Calculated properties

Formula	Symmetry	System	Method	Remark	Result	expt.
YBi7W2Te2O24	P1	point defect V_{O}^{0}	r2SCAN+U	-	net magnetic moment of the vacancy supercell relative to the pristine supercell 0.00 μB	-
HfIr	Cmcm	-	r2SCAN	-	cell volume per atom 18 Å³ per atom	-
CuAu2	I4/mmm	-	r2SCAN	-	ΔEf 0.0 eV/atom	-
(011) TbCo2P surface	Pnma	spin polarization neglected	r2SCAN	perhaps lowered by a distortion	surface energy per unit area 1.5 J m-2	-
3C-germanium carbide	-	-	r2SCAN+rVV10	-	theoretical minimum direct band gap 3.79 eV	-
B3ON2F	P2_1	-	r2SCAN+rVV10	-	bulk elastic modulus 48 GPa	-
Li3SbSe4	Pmn2_1	-	HSE06	-	theoretical Eg 2.4 eV	-
Nb2O5 (niobium pentoxide)	C2/c	-	r2SCAN	-	cell volume per atom 14 Å³ per atom	volume 11.91 Å³/atom (diffraction)
wurtzite MgSe	P63mc	(10-10) surface	r2SCAN	-	surface energy per unit area 0.5 J m-2	-
D022 vanadium trialuminide	-	-	r2SCAN+rVV10	-	ρ 3.81 g cm⁻³; energy relative to competing phases -108 meV atom⁻¹; crystal binding energy relative to isolated atoms 4.37 eV/atom; density of states at the Fermi level 0.17 per eV per atom	-
Sr3La4Ge13	Cmcm	-	r2SCAN	-	cell volume per atom 25 Å³ per atom	-
LaAu7Zn5	Imm2	-	r2SCAN	-	theoretical Eg 0.0 eV	-
CdCl2	P42/mnm	-	evGW0 from r2SCAN	-	smallest direct gap from eigenvalue self-consistent GW0 5.36 eV	CdCl2 (R-3m): band gap 6.4 eV (single crystal, near-normal-incidence reflectance)
YB2C2	P4/mbm	Cu at infinite dilution	r2SCAN	-	copper heat of solution 2.09 eV; dissolution energy of copper at saturation 2.09 eV; volume change per Cu solute atom 0.7 Å3; change in heat of solution ΔH_sol on going from the elemental reference to saturation 0.00 eV	-
(0001) Dy4Cu6S9 surface	P-3m1	-	r2SCAN	-	surface energy per unit area 0.3 J m-2	-
Ca3SbAs	Pnma	-	r2SCAN+rVV10	-	cell volume per atom 32 Å³ per atom	-
Ta9S5	P4/nmm	-	r2SCAN	-	theoretical Eg 0.0 eV	-
(201) Cu7BeGe surface	Cm	-	r2SCAN	-	surface energy per unit area 1.5 J m-2	-
HgV2O6 (mercury(II) metavanadate)	C2/m	-	r2SCAN+D4	-	net spin moment 0.0 Bohr magnetons per atom	-
Hf6NTe2	P21	-	r2SCAN	-	cell volume per atom 23 Å³ per atom	-
Cd3O2S	Cc	-	r2SCAN	-	bulk elastic modulus 88 GPa	-
Ag20Bi3RuF32	I-42m	-	r2SCAN	-	ρ 7.09 g cm⁻³; energy relative to competing phases 44 meV atom⁻¹; crystal binding energy relative to isolated atoms 3.26 eV/atom	-
AgCuI2	I-42d	-	r2SCAN	-	cell volume per atom 31 Å³ per atom	-
ZnHfN2	Pna2_1	-	r2SCAN	-	ρ 8.44 g cm⁻³; energy relative to competing phases 56 meV atom⁻¹; crystal binding energy relative to isolated atoms 5.47 eV/atom	-